Simulation summary

Formula & Space group & System & expt. & Functional & Result \\
\hline
Ta2AlC MAX phase & P63/mmc & - & bulk modulus 251 GPa (by compression in a diamond-anvil cell) & PBEsol & bulk modulus 205 GPa \\
K2AgIn3Se6 & C2/c & - & - & r2SCAN+D3 & energy of formation -0.92 eV/atom \\
stibnite antimony sulfide & - & using the r2SCAN-rVV10 relaxed structure & smallest direct gap 1.72 eV (single crystal, direct, optical absorption) & G0W0@r2SCAN, plus r2SCAN's shift by spin-orbit coupling & calculated least direct gap 1.93 eV \\
AlB2-type thorium disilicide & - & - & volume 19.35 Å³/atom (diffraction) & BEEF-vdW & volume 20.4 Å³/atom \\